1. LiPO3 (Cc): r2SCAN net magnetization 0.0 μB/atom
2. SbB3O6 (C2): HSE06 theoretical band gap 5.4 eV
3. Na2PtB2O6 (R-3): r2SCAN κ_ph anisotropy ratio (max/min, 300 K, r2SCAN-BTE) 1.97, lattice contribution to the thermal conductivity along the least conducting axis at 300 K, calculated by solving the BTE with the r²SCAN functional 4.85 W m-1 K-1, mean relative phonon linewidth at 300 K (BTE, r2SCAN) 1.7 %, r2SCAN Boltzmann-transport lattice thermal conductivity κ_l along the best-conducting direction at 300 K 9.56 W m-1 K-1, thermal-conductivity-weighted median phonon mean free path at 300 K from r2SCAN BTE calculations 29.3 nm, isotopically pure average lattice thermal conductivity at 300 K (r2SCAN, BTE) 8.08 W m-1 K-1
4. Y2B3C5 (Amm2): linear response in r2SCAN EPC constant λ calculated with r2SCAN 0.76
5. Mo2YCsO8 (P-3m1): r2SCAN (remark: with a line 89% as strong at 348 cm⁻¹) frequency of the most intense Raman mode in the 120–400 cm⁻¹ range 315 cm-1
6. In2Mg (I4/mmm): PBEsol net magnetization 0.0 μB/atom
7. AlPBr4Cl4 (P-4m2): r2SCAN V/N 32 Å³ per atom
8. Zr2CCl2 (P-3m1): PBEsol intrinsic resistivity at 300 K 54 uOhm cm
9. Pd2HoGe2 (I4/mmm): PBEsol, at 300 K with vibrations PBEsol volume at 300 K including vibrational effects 17.88 Å³ per atom; vs lab value: volume 17.78 Å³/atom (diffraction)
10. Nb3KO8 (Cmcm): r2SCAN static k value 16
11. AlMgSiN3 (Cc): r2SCAN static k value 8
12. AlYbSi (I41md): r2SCAN net magnetization 0.0 μB/atom